Simulation summary

| formula | symmetry | method | result | experiment |
|---|---|---|---|---|
| rock salt LiCl | - | MS2 | incompressibility 37 GPa | bulk modulus = 29.8 GPa (rocksalt, 293 K) |
| Fe2P | No. 189 | r²SCANh | a-axis lattice constant 6.064 angstrom; cell length c 3.372 angstrom | a = 5.864, c = 3.456 Å (Fe2P type) |
| Pb2Nb2O3(SeO3)4 | C2/c | revPBE | enthalpy of formation -1.34 eV/atom | - |
| EuKPSe4 | No. 11 | r2SCAN meta-GGA | a-axis lattice constant 6.891 angstrom; unit-cell parameter b 6.961 angstrom; cell length c 9.059 angstrom; beta 107.33 degrees | a = 6.847, b = 6.952, c = 9.044 Å (crystal structure refinement, on the paper's own axes) |